Simulation summary

HSE06 run on orthorhombic InF3 (Imma) finished: calculated band gap = 6.3 eV; vs experiment: InF3 (R-3c): band gap 8.2 eV
HSE06 run on rhombohedral CsLaS2 (R-3m) finished: calculated band gap = 3.3 eV
HSE06 run on monoclinic Pb2WO5 (C2/m) finished: calculated band gap = 4.0 eV; vs experiment: optical gap 3.9 eV (at an unstated temperature, by ultraviolet and visible reflectance, on a powder)
r2SCAN run on monoclinic HgZnF4 (P2/c) finished: calculated band gap = 2.4 eV
HSE06 run on tetragonal Rb2(N3)Br (I4/mmm) finished: calculated band gap = 5.6 eV
DD-RSH-CAM with spin-orbit coupling run on Cs2NaInCl6 (Fm-3m) finished: calculated band gap = 6.7 eV; vs experiment: optical gap 4.9 eV (powder, UV-vis absorption)
r2SCAN run on triclinic CuNbO3F (P-1) finished: calculated band gap = 1.8 eV
r2SCAN+rVV10 run on hexagonal KTlTe2 (P63/mmc) finished: calculated band gap = 1.0 eV